Y9Ir7 (R-3) by r2SCAN meta-GGA -> atomic volume 22.2 Å^3/atom
Rb2OTe (P321, #150) by r2SCAN meta-GGA -> atomic volume 32.0 Å^3/atom
Na4P2Se6 (Cmce, #64) by r²SCAN+rVV10 -> atomic volume 25.5 Å^3/atom
LiYSi (P-6m2, #187) by r2SCAN meta-GGA -> atomic volume 19.7 Å^3/atom
NBT (NaBiTi2O6) (P4mm, #99) by r2SCAN meta-GGA -> atomic volume 12.6 Å^3/atom
La4AuO4I3 (Amm2, #38) by rev-vdW-DF2 -> atomic volume 24.2 Å^3/atom
ordered CuGa0.5Al0.5SeS (C2, #5) by r2SCAN meta-GGA -> atomic volume 20.0 Å^3/atom
KSn2Br5 (I4/mcm, #140) by r²SCAN+rVV10 -> atomic volume 30.8 Å^3/atom
SrGaN (P4/nmm, #129) by rev-vdW-DF2 -> atomic volume 18.7 Å^3/atom
Tl8Se7 (Fm-3m, #225) by r2SCAN meta-GGA -> atomic volume 29.5 Å^3/atom
ordered Cd0.5Zn0.5CO3 (P-1, #2) by r2SCAN meta-GGA -> atomic volume 10.4 Å^3/atom
aluminogermanate sodalite Na4Al3Ge3O12I by r2SCAN meta-GGA -> atomic volume 16.8 Å^3/atom; vs observed: volume = 16.79 Å³/atom (diffraction)